DFT results

According to r²SCAN+rVV10, MgZrCl₆ (P3̄1c) has a phonon cut-off frequency ν_max of 386 cm-1, an average phonon wavenumber of 186 cm-1, a first-moment Debye temperature of 357 K, a width of the largest phonon bandgap of 43 cm-1, an energy of zero-point lattice vibrations of 34.6 meV atom⁻¹ and a constant-volume specific heat capacity at 298 K of 0.560 kJ/(kg K).

According to DFT (r2SCAN), Ca₂V₂O₇ (C2/m) has a phonon cut-off frequency ν_max of 993 cm-1, a highest LO phonon frequency at Γ of 993 cm-1, an average phonon wavenumber of 383 cm-1, a first-moment Debye temperature of 735 K, a width of the largest phonon bandgap of 246 cm-1 and an energy of zero-point lattice vibrations of 71.3 meV atom⁻¹.

According to DFT (r2SCAN), beta-SrCN2 (R-3m) has a phonon cut-off frequency ν_max of 2188 cm-1, a highest LO phonon frequency at Γ of 2188 cm-1, an average phonon wavenumber of 516 cm-1, a first-moment Debye temperature of 989 K, a width of the largest phonon bandgap of 718 cm-1 and an energy of zero-point lattice vibrations of 95.9 meV atom⁻¹.

According to r²SCAN+rVV10, Sn2GeSe3 (Immm) (remark: may be too low, without LO-TO splitting) has a phonon cut-off frequency ν_max of 177 cm-1.

At the DFT (r2SCAN) level, Sr₃BCNCl₂ (Pnma) shows a phonon cut-off frequency ν_max of 1593 cm-1, a highest LO phonon frequency at Γ of 1593 cm-1, an average phonon wavenumber of 296 cm-1, a first-moment Debye temperature of 568 K, a width of the largest phonon bandgap of 514 cm-1 and an energy of zero-point lattice vibrations of 55.1 meV atom⁻¹.

According to DFT (r2SCAN), ZnBe3O4 (I-42m) has a phonon cut-off frequency ν_max of 973 cm-1, a highest LO phonon frequency at Γ of 973 cm-1, an average phonon wavenumber of 532 cm-1, a first-moment Debye temperature of 1020 K, a width of the largest phonon bandgap of 58 cm-1 and an energy of zero-point lattice vibrations of 98.9 meV atom⁻¹.

When LaCuSb2 (P4/nmm) is measured, the Debye temperature is 231 K (with a measured composition of LaCu₀.₉₇Sb₂, from the low-temperature heat capacity, on a single crystal). At the r²SCAN+rVV10 level, LaCuSb2 (P4/nmm) shows a phonon cut-off frequency ν_max of 176 cm-1, an average phonon wavenumber of 111 cm-1, a first-moment Debye temperature of 213 K, a width of the largest phonon bandgap of 0 cm-1, an energy of zero-point lattice vibrations of 20.6 meV atom⁻¹ and a constant-volume specific heat capacity at 298 K of 0.218 kJ/(kg K).

At the r²SCAN+rVV10 level, SiC2N6H12F6 (C2/m) shows a phonon cut-off frequency ν_max of 3605 cm-1, a highest LO phonon frequency at Γ of 3603 cm-1, an average phonon wavenumber of 1087 cm-1, a first-moment Debye temperature of 2085 K, a width of the largest phonon bandgap of 1686 cm-1 and an energy of zero-point lattice vibrations of 202.2 meV atom⁻¹.

At the DFT (r2SCAN) level, K₃ReO₂(CN)₄ (P1̄) shows a phonon cut-off frequency ν_max of 2194 cm-1, an average phonon wavenumber of 440 cm-1, a first-moment Debye temperature of 843 K, a width of the largest phonon bandgap of 1261 cm-1, an energy of zero-point lattice vibrations of 81.8 meV atom⁻¹ and a constant-volume specific heat capacity at 298 K of 0.612 kJ/(kg K).

According to DFT (r2SCAN), TiCuSi (Pnma) has a phonon cut-off frequency ν_max of 406 cm-1, an average phonon wavenumber of 246 cm-1, a first-moment Debye temperature of 473 K, a width of the largest phonon bandgap of 69 cm-1, an energy of zero-point lattice vibrations of 45.8 meV atom⁻¹ and a constant-volume specific heat capacity at 298 K of 0.471 kJ/(kg K).

At the r²SCAN+rVV10 level, CsNaSe (P4/nmm) shows a phonon cut-off frequency ν_max of 215 cm-1, a highest LO phonon frequency at Γ of 215 cm-1, an average phonon wavenumber of 107 cm-1, a first-moment Debye temperature of 205 K, a width of the largest phonon bandgap of 11 cm-1 and an energy of zero-point lattice vibrations of 19.9 meV atom⁻¹.

According to r²SCAN+rVV10, RbPrTe₄ (P4/nbm) has a phonon cut-off frequency ν_max of 180 cm-1, an average phonon wavenumber of 92 cm-1, a first-moment Debye temperature of 176 K, a width of the largest phonon bandgap of 24 cm-1, an energy of zero-point lattice vibrations of 17.1 meV atom⁻¹ and a constant-volume specific heat capacity at 298 K of 0.199 kJ/(kg K).

At the DFT (r2SCAN) level, Ba₃Y₂OsO₉ (P3̄m1) (remark: has imaginary modes; may be too low, without LO-TO splitting) shows a phonon cut-off frequency ν_max of 787 cm-1.

According to DFT (r2SCAN), Er4YAl15 (R-3m) has a phonon cut-off frequency ν_max of 316 cm-1, an average phonon wavenumber of 212 cm-1, a first-moment Debye temperature of 407 K, a width of the largest phonon bandgap of 0 cm-1, an energy of zero-point lattice vibrations of 39.5 meV atom⁻¹ and a constant-volume specific heat capacity at 298 K of 0.390 kJ/(kg K).

At the DFT (r2SCAN) level, Na₂Cu₂TeO₆ (C2/m) shows a phonon cut-off frequency ν_max of 715 cm-1, a highest LO phonon frequency at Γ of 715 cm-1, an average phonon wavenumber of 339 cm-1, a first-moment Debye temperature of 651 K, a width of the largest phonon bandgap of 23 cm-1 and an energy of zero-point lattice vibrations of 63.1 meV atom⁻¹.

According to DFT (r2SCAN), AgZrSi2O7 (C2) has a phonon cut-off frequency ν_max of 1114 cm-1, a highest LO phonon frequency at Γ of 1114 cm-1, an average phonon wavenumber of 442 cm-1, a first-moment Debye temperature of 847 K, a width of the largest phonon bandgap of 112 cm-1 and an energy of zero-point lattice vibrations of 82.1 meV atom⁻¹.

According to DFT (r2SCAN), Cu₂ZnGeTeS₃ (Cm) has a phonon cut-off frequency ν_max of 364 cm-1, a highest LO phonon frequency at Γ of 364 cm-1, an average phonon wavenumber of 186 cm-1, a first-moment Debye temperature of 356 K, a width of the largest phonon bandgap of 30 cm-1 and an energy of zero-point lattice vibrations of 34.5 meV atom⁻¹.

According to r²SCAN+U, gamma-CoV₂O₆ has a phonon cut-off frequency ν_max of 1014 cm-1, a highest LO phonon frequency at Γ of 1013 cm-1, an average phonon wavenumber of 405 cm-1, a first-moment Debye temperature of 778 K, a width of the largest phonon bandgap of 43 cm-1 and an energy of zero-point lattice vibrations of 75.4 meV atom⁻¹.

According to r²SCAN+rVV10, TlErS2 (R-3m) has a phonon cut-off frequency ν_max of 294 cm-1, a highest LO phonon frequency at Γ of 294 cm-1, an average phonon wavenumber of 148 cm-1, a first-moment Debye temperature of 284 K, a width of the largest phonon bandgap of 40 cm-1 and an energy of zero-point lattice vibrations of 27.5 meV atom⁻¹.

When TeO2 (tetragonal, P41212) is measured, the Debye temperature is 232 K (single crystal, calorimetric, low-temperature limit, from heat capacity at 0.06-0.28 K, relaxation calorimetry). At the DFT (r2SCAN) level, TeO₂ (Ima2) shows a phonon cut-off frequency ν_max of 817 cm-1, a highest LO phonon frequency at Γ of 817 cm-1, an average phonon wavenumber of 319 cm-1, a first-moment Debye temperature of 612 K, a width of the largest phonon bandgap of 27 cm-1 and an energy of zero-point lattice vibrations of 59.3 meV atom⁻¹.

At the DFT (r2SCAN) level, BaDy2O4 (Pnma) shows a phonon cut-off frequency ν_max of 581 cm-1, a highest LO phonon frequency at Γ of 581 cm-1, an average phonon wavenumber of 265 cm-1, a first-moment Debye temperature of 508 K, a width of the largest phonon bandgap of 19 cm-1 and an energy of zero-point lattice vibrations of 49.2 meV atom⁻¹.

At the DFT (r2SCAN) level, InVO4 (Pnc2) shows a phonon cut-off frequency ν_max of 883 cm-1, an average phonon wavenumber of 387 cm-1, a first-moment Debye temperature of 743 K, a width of the largest phonon bandgap of 16 cm-1, an energy of zero-point lattice vibrations of 72.0 meV atom⁻¹ and a constant-volume specific heat capacity at 298 K of 0.480 kJ/(kg K).

According to r²SCAN+rVV10, GaTeCl (Pnnm) has a phonon cut-off frequency ν_max of 380 cm-1, a highest LO phonon frequency at Γ of 380 cm-1, an average phonon wavenumber of 148 cm-1, a first-moment Debye temperature of 285 K, a width of the largest phonon bandgap of 110 cm-1 and an energy of zero-point lattice vibrations of 27.6 meV atom⁻¹.

According to DFT (r2SCAN), FeAl₂ (Fddd) (remark: may be too low, without LO-TO splitting) has a phonon cut-off frequency ν_max of 494 cm-1.

According to r²SCAN+rVV10, ordered Hf₀.₇₅Zr₀.₂₅S₂ (R3̄m) has a phonon cut-off frequency ν_max of 341 cm-1, an average phonon wavenumber of 214 cm-1, a first-moment Debye temperature of 411 K, a width of the largest phonon bandgap of 0 cm-1, an energy of zero-point lattice vibrations of 39.9 meV atom⁻¹ and a constant-volume specific heat capacity at 298 K of 0.306 kJ/(kg K).

At the DFT (r2SCAN) level, SrGa₂(P₂O₇)₂ (P1̄) shows a phonon cut-off frequency ν_max of 1281 cm-1, a highest LO phonon frequency at Γ of 1279 cm-1, an average phonon wavenumber of 509 cm-1, a first-moment Debye temperature of 977 K, a width of the largest phonon bandgap of 155 cm-1 and an energy of zero-point lattice vibrations of 94.7 meV atom⁻¹.

According to r²SCAN+rVV10, Ba2AuTe2F2 (P-4m2) has a phonon cut-off frequency ν_max of 254 cm-1, an average phonon wavenumber of 124 cm-1, a first-moment Debye temperature of 238 K, a width of the largest phonon bandgap of 27 cm-1, an energy of zero-point lattice vibrations of 23.0 meV atom⁻¹ and a constant-volume specific heat capacity at 298 K of 0.220 kJ/(kg K).

At the DFT (r2SCAN) level, Tb3ONSe2 (C2/m) shows a phonon cut-off frequency ν_max of 671 cm-1, a highest LO phonon frequency at Γ of 670 cm-1, an average phonon wavenumber of 222 cm-1, a first-moment Debye temperature of 427 K, a width of the largest phonon bandgap of 102 cm-1 and an energy of zero-point lattice vibrations of 41.4 meV atom⁻¹.

According to r²SCAN+U, GaMoF₆ (R3̄) has a phonon cut-off frequency ν_max of 643 cm-1, a highest LO phonon frequency at Γ of 643 cm-1, an average phonon wavenumber of 303 cm-1, a first-moment Debye temperature of 581 K, a width of the largest phonon bandgap of 33 cm-1 and an energy of zero-point lattice vibrations of 56.3 meV atom⁻¹.

At the DFT (r2SCAN) level, Sr₂AlO₄ (I4/mmm) (remark: may be too low, without LO-TO splitting) shows a phonon cut-off frequency ν_max of 665 cm-1.

According to DFT (r2SCAN), LiSbF₆ (R3̄) has a phonon cut-off frequency ν_max of 700 cm-1, a highest LO phonon frequency at Γ of 700 cm-1, an average phonon wavenumber of 314 cm-1, a first-moment Debye temperature of 602 K, a width of the largest phonon bandgap of 156 cm-1 and an energy of zero-point lattice vibrations of 58.3 meV atom⁻¹.

At the r²SCAN+U level, Ca₂NbWO₆ (P2₁/c) shows a phonon cut-off frequency ν_max of 752 cm-1, an average phonon wavenumber of 331 cm-1, a first-moment Debye temperature of 635 K, a width of the largest phonon bandgap of 62 cm-1, an energy of zero-point lattice vibrations of 61.6 meV atom⁻¹ and a constant-volume specific heat capacity at 298 K of 0.437 kJ/(kg K).